## Ru2Ni2Cu (C2/m), (001) surface, 16.1 Å film
PBEsol results
work function: 5.1 eV

## AgInCuSn (Pmn21, orthorhombic), (100) surface plane, 6.2 Å film
PBEsol results
work function: 4.2 eV

## MoReS4 (C2/m, monoclinic), 2D slab, 1 layer
PBE+D3(BJ) results
work function: 4.5 eV

## B2 NiAl (Pm-3m, cubic), (110) surface plane, 10.2 Å film
PW91 results
work function: 4.8 eV
measured: work function 4.81 eV (CsCl structure (B2), (110) face, photoemission low-energy cutoff)

## NiCuSe2S2 (P2/m, monoclinic), (110) surface plane, 5.8 Å film
PBEsol results
work function: 5.1 eV

## L12 TiCo3 (Pm-3m, cubic), (111) surface plane, 6.1 Å film
r2SCAN results
remark: doubtful
work function: 5.0 eV

## Ni2Au3Al3 (P4mm, tetragonal), (110) surface plane, 11.5 Å film
PBEsol results
work function: 4.7 eV

## PrFe2GaSb (I4mm, tetragonal), (100) surface plane, 8.2 Å film
LDA results
remark: doubtful
work function: 4.3 eV

## Ag (Fm-3m, cubic), (111) surface plane, 9.6 Å film
LDA results
work function: 4.8 eV
measured: work function 4.6 eV (fcc, (111) face, 300 K, UPS secondary electron cutoff)

## TiAl (P-6m2, hexagonal), (11-20) surface plane, 10.0 Å film
PBE results
work function: 3.5 eV

## PtAu2Cu9 (P-3m1, trigonal), (0001) surface plane, 12.8 Å film
PBE results
work function: 4.9 eV

## MoFe2B4 (Immm, orthorhombic), (001) surface plane, 12.5 Å film
PBEsol results
work function: 4.7 eV